Simulation summary

FeBiO4 in I4_1/a was studied in r2SCAN meta-GGA, where its volume equals 12.2 Å³/atom.
Within r2SCAN meta-GGA, Rh3Au in Cmmm is found to have a volume of 14.7 Å³/atom.
Cs2H2Te in C2/c was studied in DFT (PBEsol), where its volume equals 33.6 Å³/atom.
Fe6Co2PdNi in P4mm was studied in HSE06 hybrid DFT, where its volume equals 12.4 Å³/atom.
Within r2SCAN meta-GGA, AgAuAl in Cmmm is found to have a volume of 16.3 Å³/atom.
In experiments on unstrained C14H4S12 (P-1), the volume is 15.67 Å³/atom (292 K, diffraction). C14H4S12 in P-1 (+1.2% biaxial strain in the (010) plane) was studied in PET-OMat-S+D3(BJ) (machine-learned potential), where its volume equals 15.1 Å³/atom.
When Ag3PO4 (P-43n) is measured, the volume is 13.68 Å³/atom (diffraction). Ag3PO4 in P-43n was studied in DFT (PBEsol), where its volume equals 13.3 Å³/atom.
Within MACE-MPA-0 (machine-learned potential), Co6RuNi in Pmm2 is found to have a volume of 11.3 Å³/atom.
Within r2SCAN meta-GGA, VMn2GaO6 in R3 ((0001) in-plane biaxial strain of -0.8%) is found to have a volume of 10.0 Å³/atom.
AgAuZnSiS4 in I-4 ((001) in-plane biaxial strain of +1%) was studied in r2SCAN meta-GGA, where its volume equals 20.7 Å³/atom.
Within GFN1-xTB (tight binding), Al2Ga3As5 in Imm2 is found to have a volume of 23.1 Å³/atom.
W2SSeTe2 in P3m1 was studied in rev-vdW-DF2, where its volume equals 22.1 Å³/atom.
Within r2SCAN+D3(BJ), NbV2Ge in Ama2 is found to have a volume of 14.3 Å³/atom.
Within PET-MAD-S 1.6 (machine-learned potential), Ta2TiNb12 in I4/m is found to have a volume of 18.2 Å³/atom.
Measurements on Ba2TiO4 (P21/c) find a volume of 17.65 Å³/atom (diffraction). Ba2TiO4 in I4/mmm was studied in DFT (PBEsol), where its volume equals 15.1 Å³/atom.
Within DFT (PBEsol), SnSiO4 in P312 ((0001) in-plane biaxial strain of -3%) is found to have a volume of 18.6 Å³/atom.
Within DFT (PBEsol), TiCo2PdSi4 in Pm is found to have a volume of 12.9 Å³/atom.
Ca2Cu6P5 in I4/mmm (-2.4% biaxial strain in the (001) plane) was studied in DFT (PBEsol), where its volume equals 14.3 Å³/atom.
Within DFT (PBEsol), Pd2Pt7AuAg in Cm (+1% biaxial strain in the (010) plane) is found to have a volume of 15.3 Å³/atom.
Within r2SCAN meta-GGA, Nb2Ru3IrCo2 in Pmm2 (at 15 GPa) is found to have a volume of 13.1 Å³/atom.
C7H8O2Te in P-1 (-0.75% [010] uniaxial strain) was studied in HSE06+D3, where its volume equals 11.0 Å³/atom.
TaSn2Se6 in C2/m was studied in rVV10, where its volume equals 26.8 Å³/atom.
Ti4MoCu3 in P4/mmm was studied in MACE-MPA-0 (machine-learned potential), where its volume equals 14.9 Å³/atom.
Within r2SCAN meta-GGA, Si2CGe in Cm (+1.5% biaxial strain in the (001) plane) is found to have a volume of 15.5 Å³/atom.